InGaAl₄Sb₂As₄ (C2/m, No. 12) | PET-OMat-S (machine-learned potential) | shear modulus (Hill average): 24.73 GPa | Young's modulus (Hill average): 65.13 GPa | Poisson's ratio (Hill average): 0.317 | longitudinal speed of sound in a polycrystal: 4.162 km/s | transverse speed of sound in a polycrystal: 2.154 km/s | elastic Debye temperature: 257.4 K
GaLuO3 (R3m) | MACE-MPA-0 (machine-learned potential) (remark: without LO-TO splitting) | top optical phonon: 678 cm-1
LaNi2TaO6 (R3) | r2SCAN | net moment: 0.0 μB/atom
Mn₃Pb (P4mm, No. 99) | PBEsol | density of states within about 0.4 eV of the Fermi level: 0.935 states/eV per atom | largest spin moment on one atom: 2.947 μB
Ba₂Zn₇Ga (P4̄m2, No. 115) | PET-OMat-S (machine-learned potential) | shear modulus (Hill average): 13.42 GPa | Young's modulus (Hill average): 36.11 GPa | elastic constant C11: 61.09 GPa | elastic constant C12: 25.83 GPa | elastic constant C13: 33.50 GPa | elastic constant C33: 43.53 GPa
Ni₄SiGe₃ (Pm, No. 6) | r2SCAN | density of states within about 0.2 eV of the Fermi level: 0.265 states/eV per atom
cadmium selenate (CdSeO₄) (Cmcm, No. 63) | r2SCAN+rVV10 | volume: 14 Å³/atom
Ni₃Sb (P6₃/mmc, No. 194) | LAK | density of states within about 0.2 eV of the Fermi level: 0.738 states/eV per atom
Re₂MoTe₆ (C2/m, No. 12), same cell size and shape as Ta₂MoTe₆ | r2SCAN+rVV10 | density of states within about 0.2 eV of the Fermi level: 0.802 states/eV per atom
Na₂LiFeH₆ (P3̄m1, No. 164) | PBEsol | density of states within about 0.2 eV of the Fermi level: 0.601 states/eV per atom | spin polarisation near the Fermi level: -100 % | largest spin moment on one atom: 1.085 μB
Ba2SiSe2S2 (P21/m) | HSE06 | volume: 29 Å³/atom
Y₂Pt₃PdSn₂ (P3m1, No. 156) | HSE06 | bulk modulus: 132 GPa
Au₃Ni₅ (I4̄m2, No. 119), spin-unpolarized | HISS | density of states within about 0.4 eV of the Fermi level: 0.579 states/eV per atom
Pt₃CuNiAl₃ (I4mm, No. 107), (100)-plane biaxial strain: +1% | r2SCAN | lattice constant c: 14.65 Å | density: 11.57 g/cm³ | mean distance to the nearest neighbour: 2.523 Å | shortest distance from Ni to its first shell of neighbours: 2.523 Å | longest distance from Ni to its first shell of neighbours: 2.857 Å | strain normal to the (100) plane: -0.865 %
Zn₂Ge (Fm3̄m, No. 225) | WC | density of states within about 0.2 eV of the Fermi level: 0.217 states/eV per atom | mean Fermi velocity: 10.32 10⁵ m/s
calcium orthovanadate (Ca₃V₂O₈) (C2/m, No. 12), uniaxially strained by -2.25% along [010], zero transverse strain | HSE06 | computed smallest direct gap: 5.271 eV; vs experimental value: unstrained Ca3V2O8 (R3c): band gap = 3.55 eV (powder, UV-vis diffuse reflectance)
Ag6AsPO8 (R3), -1.5% biaxial strain in the (10-10) plane | HSE06 (remark: doubtful) | energy relative to the unstrained cell: 1.524 meV/atom | mean in-plane stress, positive in tension: -0.880 GPa
Mg5Pd4Pt (P4/mmm), +3.38% shear strain between [100] and [001] | HSE06 (remark: doubtful) | density of states within about 0.2 eV of the Fermi level: 0.229 states/eV per atom
GeHf5N8 (F-43m) | PET-OMAD-S (machine-learned potential) | energy of formation: -1.5 eV/atom
CaFeCl5 (C2/c) | MACE-MPA-0 (machine-learned potential) (remark: not the ground state; without LO-TO splitting) | top optical phonon: 277 cm-1
tetragonal TiRh | PBEsol | density of states within about 0.2 eV of the Fermi level: 1.239 states/eV per atom | mean Fermi velocity: 3.503 10⁵ m/s
ZrPdSi (P6̄2m, No. 189) | WC (remark: doubtful: it includes the strain energy of another functional's geometry) | energy relative to the Pnma structure: 48.83 meV/atom
InGaS₂Se (Cmc2₁, No. 36) | r2SCAN+D3(BJ) | computed band gap: 1.9 eV
La₅Ag₄Zn (P4/mmm, No. 123) | PBEsol | energy of formation: -0.2 eV/atom
monoclinic Nb₆C₅ | optB86b-vdW (remark: doubtful: it includes the strain energy of another functional's geometry) | energy of formation: -0.7 eV/atom
MgCd4Zn2Te7 (Imm2), -2% uniaxial strain along [100] | r2SCAN | mean electron mass: 0.11 m_e
Pd₁₀SeS₇ (P1, No. 1), [010] axis strained uniaxially by +2% | HSE06 | density of states within about 0.4 eV of the Fermi level: 0.320 states/eV per atom
RhC6N6H3 (P-31m) | GLLB-SC | hole mass (harmonic mean over directions): 3.627 m_e
BaFePtO₆ (P3̄1c, No. 163), ferromagnetic configuration | r2SCAN-L | density of states within about 0.4 eV of the Fermi level: 0.499 states/eV per atom | spin polarisation near the Fermi level: 26.75 % | largest spin moment on one atom: 2.045 μB
InSb (Pmna), -3% uniaxial strain along [001] | HSE06 | computed band gap: 0.0 eV; vs experimental value: unstrained InSb (zincblende, F-43m): band gap = 0.18 eV (298 K)
IrO2 (P42/mnm) | r2SCAN | volume: 11 Å³/atom; vs experimental value: volume = 10.68 Å³/atom (diffraction)
Mg₂PbCl₆ (P3̄1m, No. 162), (0001)-plane biaxial strain: -1.5% | LDA | computed smallest direct gap: 3.960 eV